DFT results

We ran DFT-r2SCAN on Mo₃RuIrPt in Amm2 (at 12 GPa) and found that its mean atomic volume is 14.3 Å3/atom.

We ran PBEsol+DMFT on Ta₃Ru in Pm3̄n and found that its largest long-lived d-shell local moment in the paramagnetic state is 0.000 μ_B, its maximum instantaneous local moment of a d shell is 1.548 μ_B and its quasiparticle mass enhancement is 1.029.

We ran DFT-r2SCAN on InGa₂NAsP in Pm and found that its E_f is -0.32 eV atom⁻¹.

When Ag3Au5Al6 in Amm2 (at 7.5 GPa) is calculated with MVS (remark: doubtful), the N(E) within ~0.4 eV of EF is 0.177 states/eV per atom.

When orthorhombic inverse perovskite Ca₃SiO in Pnma is calculated with SOGGA, the calculated Eg is 0.00 eV. Experimentally, it has a band gap of 0.87 eV (powder, diffuse reflectance).

We ran DFT-r2SCAN on ScBiS₃ in P1̄ (P-1 order with 75% unlike pairs) and found that its effective mass of electrons is 1.07 mₑ.

We ran r2SCAN+D3(BJ) on C₇H₉NO₆S in P1̄ (at 0.5 GPa) and found that its mean atomic volume is 9.0 Å3/atom. In the lab, C7H9NO6S (P-1) at ambient pressure shows a volume of 9.66 Å³/atom (293 K, diffraction).

When ZrNiSi₃ in Cmmm is calculated with DFT-r2SCAN, the a is 3.890 Å, the b is 20.22 Å, the lattice parameter c is 3.800 Å, the ρ_calc is 5.203 g/cm^3, the average nearest-neighbor distance ⟨dNN⟩ is 2.330 Å and the shortest Si–neighbor distance in the first coordination shell is 2.166 Å.

When Rb₃KCu₂P₂ in Pm is calculated with AM05 (remark: doubtful: it includes the strain energy of another functional's geometry), the E_f is -0.24 eV atom⁻¹.

We ran r2SCAN+D3(BJ) on α-Bi₂SeO₅ (+4.5% biaxial strain in the (010) plane, other dimensions held) and found that its average nearest-neighbor distance ⟨dNN⟩ is 1.928 Å, its shortest Se–neighbor distance in the first coordination shell is 1.702 Å and its maximum first-shell bond length around selenium is 1.721 Å.

When TaCoNi₂Al₄ in P4/mmm is calculated with PET-OMat-S (machine-learned potential), the E_f is -0.41 eV atom⁻¹.

When MgMoN2 in P63/mmc (+1.5% shear strain between [11-20] and [0001]) is calculated with DFT-r2SCAN, the median ħω of optical transitions is 4.874 eV, the strain energy is 1.263 meV atom⁻¹ and the stress in shear is 2.749 GPa.

When MoSn₂O₆ in P4₂/mnm is calculated with DFT-PBEsol (remark: doubtful), the mean atomic volume is 12.0 Å3/atom.

When Hf₂Zr₂CrN₅ in Immm (spins ferromagnetic) is calculated with DFT-HSE06, the N(E) within ~0.4 eV of EF is 0.224 states/eV per atom, the spin polarisation near the Fermi level is -4.54 % and the largest local magnetic moment (spin contribution) is 2.926 μ_B.

When a 2D form of In₃GaTe₄ (+1.5% uniaxial strain along a shortest lattice vector) is calculated with DFT-PBEsol, the effective mass of electrons is 0.18 mₑ.

When Mg2AgF5 in Cmcm is calculated with optB88-vdW (remark: doubtful: it includes the strain energy of another functional's geometry), the E_f is -3.10 eV atom⁻¹.

When Y₂CoCrO₆ in R3̄ is calculated with DFT-PBEsol, the net magnetic moment μ is 0.30 μB/atom.

When CoGaO₃ in P6₃/mmc is calculated with DFT-HSE06, the calculated Eg is 3.98 eV.

We ran PBEsol+DMFT on ZrNbC₂ in P6̄m2 (at 5 GPa) and found that its calculated Eg is 0.00 eV.

We ran DFT-r2SCAN on AgAlGeO₄ in I4̄ (remark: doubtful) and found that its harmonic mean of the directional hole effective masses is 4.633 mₑ.

When triclinic tetrathiafulvalene (C₆H₄S₄) (at 0.5 GPa) is calculated with r2SCAN+D3(BJ), the wavenumber of the lowest-lying optical phonon at the Brillouin zone centre (negative if imaginary) is 26.04 cm-1.

We ran DFT-r2SCAN on SiSn in I4̄m2 and found that its mean atomic volume is 21.6 Å3/atom.

We ran vdW-DF-C09 on Pb₃Cd₂S₅ in R3m and found that its calculated smallest direct gap is 1.143 eV.

When Pb₂Mg₆Se₇S in Cm is calculated with MACE-MPA-0 (machine-learned potential) (remark: without LO-TO splitting), the highest optical phonon frequency at Γ is 262 cm-1.

We ran mBEEF on MgK₂SiSe₄ in I4̄2m and found that its mean atomic volume is 31.7 Å3/atom.

We ran PET-OMat-S (machine-learned potential) on Ca₄As₂HBr in R3m (R3m order with 20% unlike pairs) and found that its mean atomic volume is 26.7 Å3/atom.

We ran PBEsol+SOC on CePt₂Zn₃ in P6/mmm and found that its N(E) within ~0.2 eV of EF is 1.457 states/eV per atom, its largest local magnetic moment (spin contribution) is 0.238 μ_B and its maximum absolute local orbital moment is 0.121 μ_B.

We ran DFT-r2SCAN on CaZrTeO₆ in P312 (remark: doubtful) and found that its harmonic mean of the directional hole effective masses is 5.123 mₑ.

We ran DFT-HSE06 on C₄H₁₀Cl₂N₁₀Zn in C2/c and found that its calculated Eg is 5.73 eV.

We ran BLYP on Y4Ir3Au in P4/mmm (+2% uniaxial strain along [100]) (remark: doubtful) and found that its N(E) within ~0.2 eV of EF is 0.481 states/eV per atom.

We ran PET-MAD-S 1.6 (machine-learned potential) on Ca6STeSe4 in C2/m and found that its G_VRH is 33.80 GPa, its aggregate Young's modulus Y (VRH) is 82.65 GPa, its polycrystalline Poisson's ratio ν (Hill average) is 0.222, its polycrystalline longitudinal sound velocity is 5.052 km s⁻¹, its transverse sound velocity vt of the polycrystalline aggregate is 3.018 km s⁻¹ and its θD from elastic constants is 332.7 K.

We ran DFT-HSE06 on B2 MnPd in Pm-3m (-3% biaxial strain in the (111) plane, other dimensions held) (remark: not the ground state) and found that its calculated Eg is 0.00 eV. In experiments on unstrained MnPd (P4/mmm), the band gap is 0 eV (metallic, no gap).